Si2CGe (#156), at 12 GPa by GFN1-xTB (tight binding) => density of states within about 0.2 eV of the Fermi energy 0.223 states/eV per atom
Cs2Ni3ZrF12 (#166) by PET-OMat-S (machine-learned potential) => elastic stiffness c44 23.32 GPa, polycrystalline Poisson's ratio ν (Hill average) 0.258, longitudinal wave velocity of the polycrystalline aggregate 4.333 km s⁻¹, polycrystalline transverse sound velocity 2.476 km s⁻¹, Debye characteristic temperature from elastic data 318.0 K
sarcopside-type Ni3P2O8 (#14), uniaxial strain ε = +3% along [010] by PET-OMat-S (machine-learned potential) => cell volume per atom 11.2 Å³/atom; vs observed: unstrained Ni3P2O8 (P21/c): volume = 10.65 Å³/atom (diffraction)
tetragonal TlInSe2 (I4/mcm) by PET-OMAD-S (machine-learned potential) => cell volume per atom 27.1 Å³/atom; vs observed: volume = 27.90 Å³/atom (diffraction)
H2CoO2 (P-3m1), +0.8% biaxial strain in the (0001) plane by rev-vdW-DF2 (remark: doubtful: the average over energy may be far from the value at the Fermi level itself, and can even change the other way) => density of states within about 0.2 eV of the Fermi energy 0.959 states/eV per atom
2H-silicon carbide (#186), (11-20) plane strained biaxially by -2% by MACE-MPA-0 (machine-learned potential) (remark: without LO-TO splitting) => maximum zone-center phonon frequency (no LO-TO splitting) 884 cm^-1; vs observed: unstrained SiC (3-layer polytype, F-43m): highest zone-centre phonon = 795 cm⁻¹ (Raman)
HfSn2GeO8 (#6) by r2SCAN+rVV10 => GH 46.52 GPa, aggregate Young's modulus Y (VRH) 128.7 GPa, polycrystalline Poisson's ratio ν (Hill average) 0.383, longitudinal wave velocity of the polycrystalline aggregate 6.080 km s⁻¹, polycrystalline transverse sound velocity 2.649 km s⁻¹
cobalt chromate (#62) by revTPSS (remark: doubtful) => cell volume per atom 10.7 Å³/atom; vs observed: CoCrO4 (Cmcm): volume = 11.92 Å³/atom (diffraction)
CoPSe3 (#148), at 2 GPa by rev-vdW-DF2 => density of states within about 0.2 eV of the Fermi energy 0.260 states/eV per atom
ZnCuO2 (#123) by MACE-MPA-0 (machine-learned potential) => frequency of the lowest Γ-point optical mode (negative values denote imaginary frequencies) 115.9 cm^-1
β-NiMn, at 16 GPa by revPBE => N(EF) 0.799 states/eV per atom, ⟨vF⟩ 3.456 10⁵ m/s, electron spin polarization in an energy window around EF -69.71 %, maximum site-projected spin moment 3.287 μ_B
ordered Zr0.25Ti1.75N (#8) by PW91 => density of states within about 0.4 eV of the Fermi energy 0.539 states/eV per atom
HfZr2SiO8 (#6) by GGA-PBEsol => direction-averaged hole mass mh (harmonic mean) 2.064 m0
Li2SbTaO6 (#146) by MACE-MPA-0+D3(BJ) (machine-learned potential) (remark: without LO-TO splitting) => maximum zone-center phonon frequency (no LO-TO splitting) 732 cm^-1
BiSb3Se2Te4 (#8), uniaxial strain ∥ [010]: +2.25%, transverse dimensions constant by PBE+D3(BJ) => mean nearest-neighbour (NN) spacing 2.965 Å, minimum first-shell distance around Sb 2.795 Å, longest Sb bond length in the first coordination shell 3.136 Å
SrHfSb2Te2 (#99) by PET-OMAD-S+D3(BJ) (machine-learned potential) (remark: without LO-TO splitting) => maximum zone-center phonon frequency (no LO-TO splitting) 164 cm^-1
ScAl3O6 (R3), +1.2% uniaxial strain along [0001] by MACE-MPA-0 (machine-learned potential) (remark: without LO-TO splitting) => maximum zone-center phonon frequency (no LO-TO splitting) 696 cm^-1
ordered AlAs0.75Sb0.25 (#25), (100) plane strained biaxially by -0.8% by GGA-PBE => lattice parameter a 4.163 Å, unit cell dimension b 8.229 Å, lattice constant c 5.796 Å, mass density 3.801 g/cm^3, mean nearest-neighbour (NN) spacing 2.498 Å, minimum first-shell distance around Sb 2.632 Å
Eu2ZnSiP (Cmc21) by PBE+U => net magnetic moment μ 2.80 μB per atom
PF4Br (#129) by GGA-PBE => computed energy gap 2.12 eV
chalcopyrite zinc silicon arsenide (#122), (001) plane strained biaxially by -1% by GGA-PBE => computed energy gap 1.17 eV; vs observed: unstrained ZnSiAs2 (chalcopyrite, I-42d): band gap = 1.7 eV (298 K)
Y3ScSi6N8O6 (Cm), +0.5% uniaxial strain along [100] by GGA-PBEsol => cell volume per atom 11.5 Å³/atom
TaCrN2 (#123), (001) plane strained biaxially by +4.5% by optB86b-vdW => cell volume per atom 10.6 Å³/atom
mercury telluride (#216) by B3PW91 => computed energy gap 0.00 eV; vs observed: band gap = 0.0 eV (300 K)
potassium iodide (#194) by HSE06@PBE => computed direct gap Eg,dir 4.665 eV; vs observed: KI (B1 (NaCl-type), Fm-3m): band gap = 6.2 eV
ZnCd3S4 (Cm), +2% uniaxial strain along [001] by PET-OMat-S (machine-learned potential) => cell volume per atom 24.8 Å³/atom
ZrSi2N4 (Pm) by GGA-PBE => cell volume per atom 12.4 Å³/atom
monoclinic barium bismuthate (#12), uniaxial strain ε = -1% along [010] by GGA-PBE => cell volume per atom 17.0 Å³/atom; vs observed: unstrained BaBiO3 (C2/m): volume = 16.51 Å³/atom (diffraction)
ordered Hf0.5Ti0.5O2 (#13), (001) plane strained biaxially by +1.6% by GGA-PBE => elastic strain energy 5.683 meV/atom, half-trace of the in-plane stress tensor (compression negative) 4.885 GPa
tungsten disulfide, sheet, +1% in-plane biaxial strain by rev-vdW-DF2 => vacuum work function 5.86 eV
LiCuCo2O4 (#12) by RPBE => ΔHf -0.96 eV per atom
Ga3AlN3As (#156) by DFT-LDA => ΔHf -0.53 eV per atom